Task: estimate the HSE06 result for BeHgCdTe₃ (Imm2, orthorhombic).
Answer: calculated smallest direct gap 1.389 eV

Task: estimate the DD-r2SCANH result for K3H2F (I4/mmm).
Answer: calculated smallest direct gap 7.297 eV

Task: estimate the TASK result for AgAlTe₂ (R-3m, rhombohedral).
Answer: calculated smallest direct gap 2.142 eV
Experimentally, AgAlTe2 (chalcopyrite, I-42d) has a band gap of 2.2 eV.

Q: What does mBJ give for Mg₅CdO₆ (P-6m2, hexagonal) (using the Mg₅ZnO₆ cell parameters)?
A: The calculated smallest direct gap is 3.508 eV.

Task: estimate the LDA result for CuInSnSe₄ (I-4, tetragonal).
Answer: calculated smallest direct gap 0.228 eV

Q: What does r2SCAN+rVV10 give for In₂CdF₄ (I4/mmm, tetragonal)?
A: The calculated smallest direct gap is 1.396 eV.

Task: estimate the HSE06 result for TlMgGaI2Br4 (C2) (on the lattice of TlMgInI2Br4).
Answer: calculated smallest direct gap 2.805 eV

Q: What does vdW-DF-cx give for CaO₂ (Immm, orthorhombic) (pressurized to 10 GPa)?
A: The calculated smallest direct gap is 2.342 eV.

Task: estimate the rSCAN result for BeCd₂ZnTe₄ (R3m, rhombohedral) ((0001) plane strained biaxially by +3%, remaining dimensions unchanged).
Answer: calculated smallest direct gap 1.315 eV

Task: estimate the r2SCANh result for Ca₄Sn₂SeO₇ (Pm, monoclinic).
Answer: calculated smallest direct gap 1.437 eV

Q: What does PBEsol give for CdLa₂PbO₆ (R3, rhombohedral)?
A: The calculated smallest direct gap is 1.626 eV.

Q: What does evGW0@PBEsol give for Ga₂AlSb₃ (C222₁, orthorhombic)?
A: The calculated smallest direct gap is 1.187 eV.

Task: estimate the r2SCAN0 result for NaInO₂ (R3m, rhombohedral).
Answer: calculated smallest direct gap 4.541 eV
Experiment gives NaInO2 (R-3m) a band gap of 3.85 eV (powder, diffuse reflectance).

Q: What does HSE06 give for β-RbSiH₃?
A: The calculated smallest direct gap is 3.126 eV.

Q: What does HSE12s give for Ga₃BP₄ (Pmm2, orthorhombic)?
A: The calculated smallest direct gap is 1.578 eV.

Task: estimate the HSE06+D3(BJ) result for F (I4/m, tetragonal) (pressurized to 0.5 GPa).
Answer: calculated smallest direct gap 6.848 eV